Computed values

LiMnO2 in I-42d by r²SCAN+U => max. atomic moment 3.19 μB, magnetic polarization J 0.00 T, ferromagnetic stabilization energy relative to the lowest competing magnetic order -38 meV per magnetic atom; vs observed: LiMnO2 (Pmmn): ordered moment 3.69 μB (for Mn, 11 K, neutron powder diffraction)
monoclinic Gd₂CoAlO₆ in P2₁/c, No. 14 by GGA-PBE => max. atomic moment 6.79 μB, magnetic polarization J 0.00 T, ferromagnetic stabilization energy relative to the lowest competing magnetic order -3 meV per magnetic atom
KZrVF6 in F-43m by r²SCAN+U => max. atomic moment 2.25 μB, magnetic polarization J 0.00 T
BaNi2Ge2O8 in P-1 by r²SCAN+U => max. atomic moment 1.00 μB, magnetic polarization J 0.00 T
tetragonal Mn₂IrGe in P4/mmm, No. 123 by r²SCAN => max. atomic moment 3.69 μB, magnetic polarization J 0.00 T, absolute DOS spin polarization at EF 0.0 %, ferromagnetic stabilization energy relative to the lowest competing magnetic order -120.4 meV per magnetic atom
Mn2P3 in Pcca by r²SCAN (remark: the magnetic order is undecided) => max. atomic moment 2.27 μB, magnetic polarization J 0.00 T, absolute DOS spin polarization at EF 0.0 %
LiFe5S8 in P-42m by r²SCAN => max. atomic moment 3.50 μB, magnetic polarization J 0.20 T, ferromagnetic stabilization energy relative to the lowest competing magnetic order -524.5 meV per magnetic atom
infinite-layer SrFeO₂ in P4/mmm, No. 123 by GGA-PBE => max. atomic moment 2.67 μB, magnetic polarization J 0.67 T, absolute DOS spin polarization at EF 71 %, ferromagnetic stabilization energy relative to the lowest competing magnetic order 74 meV per magnetic atom; vs observed: ordered moment 3.6 μB (for Fe, 10 K, neutron powder diffraction)